{"formula": "cubic GdIn3", "sg": "Pm-3m", "xc": "r2SCAN+D3", "formation energy from the elements [eV/atom]": -0.55}
{"formula": "cubic Ru3Sn7", "sg": "Im-3m", "xc": "r2SCAN, corrected for spin-orbit coupling", "formation energy from the elements [eV/atom]": -0.16}
{"formula": "wolframite-type InNbO4", "xc": "rVV10", "formation energy from the elements [eV/atom]": -2.43}
{"formula": "FeSi2", "sg": "Cmce", "xc": "HSE06+D3", "formation energy from the elements [eV/atom]": -0.24, "expt.": "formation enthalpy -18.6 kcal/mol (298 K)"}
{"formula": "tetragonal LiLuF4", "sg": "I4_1/a", "xc": "rVV10", "formation energy from the elements [eV/atom]": -3.86}
{"formula": "V2AlC MAX phase", "xc": "DFT (PBE)", "formation energy from the elements [eV/atom]": -0.53, "expt.": "formation enthalpy -188.3 kJ/mol (298 K, from measured equilibrium temperature)"}
{"formula": "orthorhombic NaB15", "sg": "Imma", "xc": "DFT (PBE)", "formation energy from the elements [eV/atom]": -0.05}
{"formula": "PbBiO2Cl", "sg": "Cmcm", "xc": "BLYP", "formation energy from the elements [eV/atom]": -1.30}